Computed values

Crystal  Symmetry  Theory  Calculated band gap [eV]  measured
AgMg2InSe4  Pmn2_1, #31  r2SCAN  1.75  -
Li2CN2  I4/mmm, #139  r2SCAN+rVV10  3.93  -
AgCuCdSiSe4  I-4  r2SCAN+rVV10  0.67  -
BaSb2Se4  P2_1/c, #14  r2SCAN+rVV10  1.30  -
Bi-II  -  r2SCAN+rVV10  0.00  Bi (phase not stated): band gap 0.8 eV (monolayer, planar honeycomb bonded to SiC(0001), topologically nontrivial gap)
Ba3Lu2O6  I4/mmm  HSE06  3.87  -
CdZn23Ga24O24N24  Cm  HSE06  1.70  -
BaZr(BO3)2  R-3c, #167  r2SCAN  4.86  -
LiEu2Mg  P4/mmm  r2SCAN+rVV10  0.00  -
palmierite-type Ba3Nb2O8  -  DD-r2SCANH with spin-orbit coupling  7.52  -
SrNb2O6  Pm-3, #200  HSE06  2.86  SrNb2O6 (P21/c): band gap 4.18 eV (powder, UV-vis diffuse reflectance absorption edge)
PbCd23Be6Se30  P1  HSEsol  1.37  -